DFT results

Sn2S3Se [Cm]; r2SCAN+D3(BJ); atomic volume 23.8 Å3/atom
cassiterite (stannic oxide); DFT-PBE; atomic volume 12.6 Å3/atom [expt.: volume 11.91 Å³/atom (diffraction)]
ZrGeSi [F222]; DFT-PBEsol; atomic volume 16.9 Å3/atom
zinc germanium nitride [R3m]; PET-OMAD-S (machine-learned potential); atomic volume 11.5 Å3/atom [expt.: ZnGeN2 (Pna21): volume 11.40 Å³/atom (diffraction)]
HfSnZr2S8 [P2/m]; PET-MAD-S 1.6+D3(BJ) (machine-learned potential); atomic volume 22.9 Å3/atom
Os2Ru2GeSn3 [P1]; DFT-PBEsol; atomic volume 16.4 Å3/atom
spinel CdAl2O4 [Fd-3m]; MACE-MPA-0 (machine-learned potential); atomic volume 10.8 Å3/atom
Sn2SiGeO8 [Cmmm]; MACE-MPA-0 (machine-learned potential); atomic volume 10.6 Å3/atom
hexagonal lanthanum(III) chloride [P63/m]; r2SCAN+D3(BJ)-ATM; atomic volume 26.5 Å3/atom
germanium monotelluride [Pnma]; MACE-MPA-0 (machine-learned potential); atomic volume 28.0 Å3/atom [expt.: GeTe (Fm-3m): volume 27.16 Å³/atom (diffraction)]
TlBiCl4 [Cmmm]; PET-MAD-S 1.6 (machine-learned potential); atomic volume 35.8 Å3/atom
BN [P-6m2]; DFT (LDA); atomic volume 8.7 Å3/atom [expt.: BN (F-43m): volume 5.91 Å³/atom (diffraction)]
FeSi-type cobalt monosilicide; DFT-PBEsol; atomic volume 10.6 Å3/atom
B1 cesium hydride; DFT-PBEsol; atomic volume 30.7 Å3/atom [expt.: volume 32.40 Å³/atom (diffraction)]
Hf2CSi [Pmn21]; PET-MAD-S 1.6 (machine-learned potential); atomic volume 16.1 Å3/atom
MgSiN2 [R3m]; PBE+D3(BJ); atomic volume 10.8 Å3/atom
Mg10Al3In [Cm]; PET-MAD-S 1.6 (machine-learned potential); atomic volume 21.5 Å3/atom
Cd4Hg4Te3SSe4 [R3m]; Stillinger-Weber (force field); atomic volume 29.7 Å3/atom
GeSi3C3Sn [Cm]; PET-OMAD-S (machine-learned potential); atomic volume 13.8 Å3/atom
Zn3CdS4 [P-43m]; Stillinger-Weber (force field); atomic volume 21.1 Å3/atom
zirconium dioxide [Pnma]; rigid-ion Morse (force field); atomic volume 22.0 Å3/atom [expt.: ZrO2 (P21/c): volume 11.88 Å³/atom (diffraction)]
GeSSe [P3m1]; MACE-MPA-0+D3(BJ) (machine-learned potential); atomic volume 21.0 Å3/atom
B2 HfRu [Pm-3m]; vdW-DF-cx; atomic volume 16.7 Å3/atom [expt.: volume 16.90 Å³/atom (diffraction)]
Bi6Sb2SeSTe10 [P1]; PBE+D3(BJ); atomic volume 32.4 Å3/atom